TiP3O9 (Cc): theory against experiment

Volume. Calculations give 12.67 Å³/atom with r2SCAN and 12.72 Å³/atom with r2SCAN+U. Measurements give 12.60 Å³/atom (298 K, diffraction).